ErPt2Zn3 (P6/mmm)
functional: PET-OMat-S (machine-learned potential)
bulk elastic modulus: 121 GPa

NbOs3 (Pm-3m)
functional: GGA-PBEsol
bulk elastic modulus: 359 GPa

Au2AlFeO4 (R-3m)
functional: GGA-PBEsol
remark: doubtful
bulk elastic modulus: 202 GPa

Cs2N4TiW (I-4)
functional: MACE-MPA-0 (machine-learned potential)
bulk elastic modulus: 64 GPa

CsLaTe2 (P6_3/mmc)
functional: MACE-MPA-0 (machine-learned potential)
bulk elastic modulus: 27 GPa

HfPtTi2 (Ama2)
functional: MACE-MPA-0 (machine-learned potential)
bulk elastic modulus: 163 GPa

Ba2NbO6Sn (P4/mmm)
functional: SevenNet-l3i5 (machine-learned potential)
bulk elastic modulus: 113 GPa

Sb2Se3 (P-3m1)
functional: r2SCAN+D3(BJ)
bulk elastic modulus: 34 GPa
experimental value: Sb2Se3 (Pnma): bulk modulus 30 GPa (powder, pressure-volume equation of state)

Ag3HfRh8 (P3m1)
functional: GGA-PBEsol
bulk elastic modulus: 211 GPa

L12 Rh3Ta (Pm-3m)
functional: GGA-PBEsol
bulk elastic modulus: 295 GPa

CuNb3Ru4 (I4/mmm)
functional: GGA-PBEsol
bulk elastic modulus: 252 GPa

Sr2UMgO6 (Fm-3m)
functional: r²SCAN
bulk elastic modulus: 123 GPa

Ge2Te7Ti2 (C2/m)
functional: PET-OMat-S (machine-learned potential)
bulk elastic modulus: 21 GPa

Ag5Pt3 (Cmmm)
functional: r²SCAN
bulk elastic modulus: 151 GPa

AuNi2InSb (P3m1)
functional: r²SCAN
bulk elastic modulus: 125 GPa

Au3Cr (Pm-3m)
functional: GGA-PBEsol
bulk elastic modulus: 158 GPa

Cu2Sb2Th (P-3m1)
functional: GGA-PBEsol
bulk elastic modulus: 86 GPa

FeMgMnV (P-43m)
functional: PET-OMat-S (machine-learned potential)
bulk elastic modulus: 65 GPa

F2OTi (P4/mmm)
functional: r²SCAN
bulk elastic modulus: 145 GPa

Br5CrCs2O (I4mm)
functional: CHGNet 0.3.0 (machine-learned potential)
bulk elastic modulus: 10 GPa

HfInZr4 (P4/mmm)
functional: GGA-PBEsol
bulk elastic modulus: 100 GPa

InMnNi6 (P4/mmm)
functional: SevenNet-l3i5 (machine-learned potential)
bulk elastic modulus: 154 GPa

SnGeSeTe (R3m)
functional: GGA-PBEsol
bulk elastic modulus: 45 GPa

AgAuIr8 (P2/m)
functional: r²SCAN
bulk elastic modulus: 297 GPa